{"compound": "tetragonal CuSnO2", "space_group": "P4mm", "method": "MACE-MPA-0 (machine-learned potential)", "remark": "doubtful: it includes the strain energy of another functional's geometry", "enthalpy of formation [eV/atom]": -0.9}
{"compound": "orthorhombic Ga2InAsSb2", "space_group": "Imm2", "method": "DFT (PBEsol)", "enthalpy of formation [eV/atom]": -0.2}
{"compound": "cubic HfFe2", "space_group": "Fd-3m", "system": "spins alternating (001) planes", "method": "DFT (PBE)", "remark": "doubtful: it includes the strain energy of another functional's geometry", "energy relative to the ferromagnetically initialized state [meV per Fe atom]": 156.1}
{"compound": "rhombohedral ordered InSe0.5S0.5", "space_group": "R3m", "system": "+0.75% biaxial strain in the (0001) plane", "method": "HSE06@PBE", "remark": "doubtful: the step to a band edge, which was taken from another method's bands, may not hold here", "computed Eg^dir [eV]": 0.735}
{"compound": "hexagonal Gd2O3", "space_group": "P6/mmm", "method": "DFT-LDA", "computed band gap [eV]": 1.5, "lab value": "Gd2O3 (Ia-3): band gap 5.5 eV"}
{"compound": "Nb4AlC3 MAX phase", "system": "+0.75% uniaxial strain along [1-100]", "method": "DFT (r2SCAN)", "computed band gap [eV]": 0.0, "lab value": "unstrained Nb4AlC3 (Ti4AlN3 type, P63/mmc): band gap 0 eV (metallic, no gap)"}
{"compound": "monoclinic ZrNiGeSi", "space_group": "Pm", "method": "PW91", "D(E) averaged from about 0.2 eV below to about 0.2 eV above EF [states/eV per atom]": 0.550}
{"compound": "trigonal Cu2AuIn2", "space_group": "P3m1", "system": "+2% biaxial strain in the (10-10) plane", "method": "DFT (PBEsol)", "c-axis lattice parameter [angstrom]": 5.386, "crystal density [g/cm³]": 10.30, "average nearest-neighbor distance [angstrom]": 2.615, "minimum first-shell coordination distance d_min of In [angstrom]": 2.524, "maximum distance from In to its first-shell neighbors [angstrom]": 3.010, "strain component in the direction normal to (10-10) [%]": -1.983}
{"compound": "ScGaAl2N4", "space_group": "P3m1", "method": "PBE0", "computed band gap [eV]": 4.8}
{"compound": "SnGeSi4", "space_group": "P3m1", "method": "DFT (r2SCAN)", "elastic stiffness coefficient c13 [GPa]": 34.27, "elastic stiffness coefficient c33 [GPa]": 175.0, "elastic stiffness coefficient c44 [GPa]": 49.91, "νH": 0.215, "Vickers hardness predicted by an empirical model [GPa]": 8.395, "isotropic aggregate VP [km/s]": 6.442}
{"compound": "orthorhombic FePtNi6", "space_group": "Pmm2", "system": "+2% biaxial strain in the (010) plane, other dimensions held", "method": "DFT (PBEsol)", "remark": "doubtful", "total energy per atom referenced to zero strain [meV per atom]": 13.42}
{"compound": "KAs4O6Br", "space_group": "P6/mmm", "method": "DFT (PBE)", "atomic volume [A^3/atom]": 19, "lab value": "volume 17.91 Å³/atom (diffraction)"}
{"compound": "21R-SiC", "space_group": "R3m", "system": "+3% uniaxial strain along [0001]", "method": "PET-MAD-S 1.6+D3(BJ) (machine-learned potential)", "atomic volume [A^3/atom]": 10, "lab value": "unstrained SiC (P3m1): volume 10.35 Å³/atom (diffraction)"}
{"compound": "cubic Laves phase Be2Ta", "system": "at 6 GPa", "method": "PET-OMAD-S (machine-learned potential)", "atomic volume [A^3/atom]": 11}
{"compound": "WMoS2Se2", "space_group": "Pm", "system": "-1% biaxial strain in the (001) plane", "method": "PBE+D3(BJ)", "directionally averaged hole effective mass (harmonic mean) [m_e]": 0.892, "total energy per atom referenced to zero strain [meV per atom]": 3.188, "half-trace of the in-plane stress tensor (compression negative) [GPa]": -2.639}
{"compound": "pyrite-type RuS2", "space_group": "Pa-3", "system": "-4.5% uniaxial strain along [111], other dimensions held", "method": "DFT (PBE)", "total energy per atom referenced to zero strain [meV per atom]": 31.32, "uniaxial stress (tension positive) [GPa]": -15.07}